DFT results

Task: estimate the rigid-ion Morse (force field) result for zirconium silicate (ZrSiO4) (P4/nbm).
Answer: atomic volume 9.9 Å³ per atom
In experiments on ZrSiO4 (I41/amd), the volume is 10.86 Å³/atom (diffraction).

Q: What does MACE-MPA-0 (machine-learned potential) give for orthorhombic cobalt diantimonide (-3% biaxial strain in the (010) plane)?
A: The atomic volume is 19.9 Å³ per atom.